First-principles data

BaZn2O3 in Cmc21 by r2SCAN+rVV10 → density 5.93 g/cm³, energy above competing phases 6 meV/atom, cohesive energy 4.42 eV/atom
Au2Sn3 in Pnma by r2SCAN+rVV10 → bulk modulus 78 GPa
ordered Sc0.125Ga0.875N in Cm, interstitial hydrogen atom by the study of a defect in DD-RSH-CAM (with r2SCAN's lattice and size correction) → defect's donor level by DD-RSH-CAM, below the conduction-band bottom 0.33 eV, defect's acceptor level by DD-RSH-CAM, above the valence-band top 3.43 eV, defect's deepest level by DD-RSH-CAM, from the nearer band edge 0.33 eV, formation energy of interstitial H⁺ at the valence-band top, from H2 gas, by DD-RSH-CAM -1.24 eV
Ag7Sn3 in C2/m by r2SCAN+rVV10 → density 9.70 g/cm³, energy above competing phases 49 meV/atom, cohesive energy 3.21 eV/atom, states at Fermi level 0.29 per eV per atom
ordered In0.5Ga0.5AlO3 in C2/c by r2SCAN meta-GGA → bulk modulus 125 GPa
orthorhombic LaInO3 by SCAN → volume 14.0 Å³ per atom; vs measured: volume = 13.97 Å³/atom (295 K, diffraction)
Nb5Ga2Sb in I4/mcm, (112) surface by r2SCAN meta-GGA → surface energy 2.10 J/m²
LaY3O6 in Ia-3, interstitial silver atom by r2SCAN, against HSE06's band edges → defect's donor level, below the conduction-band bottom 1.14 eV, defect's deepest level, from the nearer band edge 1.36 eV
beta-HfNI by HSE06 hybrid DFT → computed least direct gap 3.00 eV, computed band gap with spin-orbit coupling 1.30 eV
SrCdAl3 in I-4m2 by r2SCAN meta-GGA → formation energy -0.26 eV per atom
BaMg6Zn4 in P-6m2 by r2SCAN meta-GGA → volume 21.7 Å³ per atom
AgAsS in Pnma, interstitial hydrogen atom by the study of a defect (r2SCAN, against HSE06's band edges) → defect's formation energy in mid-gap, under the growth that favours it 1.45 eV